First-principles data

Compound & Space group & System & Method & Remark & Volume [Å³ per atom] & observed \\
\hline
ScGa3N4 & P-6m2 & - & GGA-PBE & - & 12.0 & - \\
orthorhombic MnCoPd$_{3}$Fe$_{3}$ & Pmm2, #25 & - & GGA-PBE & - & 13.6 & - \\
tetragonal ZrPbS & P4/nmm, #129 & - & PET-OMAD-S (machine-learned potential) & - & 21.4 & - \\
tetragonal SnNiPF & P4/mmm, #123 & 4 GPa & PET-OMat-S (machine-learned potential) & - & 16.4 & - \\
tetragonal ZrMnC & I$\bar{4}$m2, #119 & - & PET-OMat-S (machine-learned potential) & - & 13.9 & - \\
Mn3Rh2O8 & Cmce & - & PBE+U & - & 11.5 & - \\
monoclinic RuRh & C2/m, #12 & (100)-plane biaxial strain: -1.6% & PET-MAD-S 1.6 (machine-learned potential) & - & 13.2 & - \\
Nb & Im-3m & +2% biaxial strain in the (001) plane & GGA-PBEsol & - & 17.8 & unstrained Nb (Im-3m): volume 17.98 Å³/atom (diffraction) \\
hexagonal SnSe & P6$_{3}$mc, #186 & - & r2SCAN+rVV10 & - & 33.5 & SnSe (Fm-3m): volume 27.27 Å³/atom (diffraction) \\
tetragonal CaZn$_{3}$O$_{4}$ & I$\bar{4}$2m, #121 & - & GGA-PBEsol & - & 13.0 & - \\
hexagonal AuC$_{6}$ & P6/mmm, #191 & 6 GPa & GFN1-xTB (tight binding) & doubtful: it relaxed to a cell whose proportions differ from the given one's by over 8% & 11.6 & - \\
CdZnSe2 & P-4m2 & - & GGA-PBE & - & 26.6 & - \\